compound; symmetry; case; measured; theory; remark; result
tetragonal Al2Au2Ba; P4/nmm, #129; at 0.5 GPa; -; optB86b-vdW; -; volume 22.3 Å³ per atom
orthorhombic CrOsRu4Ta6; Immm, #71; in the unit cell of V6CrOsRu4; -; PBEsol; -; calculated band gap Eg 0.00 eV
orthorhombic AuLi2S2Se2Ta; Fmm2, #42; -; -; PET-MAD-S 1.6 (machine-learned potential); without LO-TO splitting; highest-frequency Γ mode without LO–TO splitting 422 cm-1
rhombohedral ordered Hg0.2Zn0.8S0.4Se0.6; R3m, #160; (10-10) biaxial strain, ε = -0.8%; -; PBEsol; -; "ΔE vs. the undeformed cell 1.078 meV per atom; half-trace of the in-plane stress tensor (compression negative) -0.888 GPa"
rhombohedral Ba2LaO6Sb; R-3, #148; (0001) biaxial strain, ε = -0.5%; -; PET-OMat-S (machine-learned potential); -; volume 16.5 Å³ per atom
RuNi4Al5; P4/mmm; -; -; PBEsol; -; density of electronic states g(E) within roughly 0.2 eV on either side of the Fermi level 0.458 states/eV per atom
hexagonal TaTi2; P63/mmc, #194; -; -; vdW-DF3-opt1; -; calculated band gap Eg 0.00 eV
hcp lutetium; -; -; volume 29.50 Å³/atom (diffraction); HSE06; -; volume 30.6 Å³ per atom
Ca2Zn4AlGa3; C222; -; -; r²SCAN; without LO-TO splitting; highest-frequency Γ mode without LO–TO splitting 260 cm-1
monoclinic HgLi2SSe3Si; Cm, #8; -; -; HSE06; -; "calculated lowest direct bandgap 2.436 eV; orientationally averaged effective hole mass (harmonic average) 1.001 m_e"
cubic Cu6GeSe8W; F-43m, #216; -; Cu6GeSe8W (hexagonal): band gap 1.59 eV (polycrystal); HSE06; -; calculated band gap Eg 1.01 eV
rhombohedral MnNbO3; R-3, #148; -; -; PBEsol; -; formation energy per atom -2.11 eV per atom